Simulation summary

PBE run on orthorhombic O₉TeW₂ [#65] (remark: doubtful) finished: mean electron mass = 0.26 m_e
PBE run on Ni finished: net moment = 0.6 μB/atom; vs measured: saturation moment per atom 0.606 μB (fcc, 0 K)
PET-MAD-S 1.6 (machine-learned potential) run on double perovskite Ba₂O₆TaY [#225] finished: longitudinal speed of sound in a polycrystal = 5.963 km/s, transverse speed of sound in a polycrystal = 3.432 km/s, elastic Debye temperature = 458.9 K
LAK run on rhombohedral AlInNSb [#160], 4 GPa finished: density of states within about 0.2 eV of the Fermi level = 0.174 states/eV per atom
PBEsol run on cubic Fe₂O₆PbSn [#225] finished: density = 7.993 g/cm³, mean distance to the nearest neighbour = 2.064 Å, lattice constant a = 7.626 Å, mean distance from the Fe site to its 6 nearest neighbours = 1.906 Å
PBE run on orthorhombic GaIn₂N₇Sc₄ [#44] finished: volume = 12 Å³/atom
PBEsol run on CdHgS2 [Cm], +0.5% uniaxial strain along [100] (remark: doubtful: the gap is so narrow that the bands may be inverted) finished: mean electron mass = 0.04 m_e
revPBE run on orthorhombic NiP₂ [#58] finished: volume = 14 Å³/atom; vs measured: NiP2 (C2/c): volume 14.50 Å³/atom (diffraction)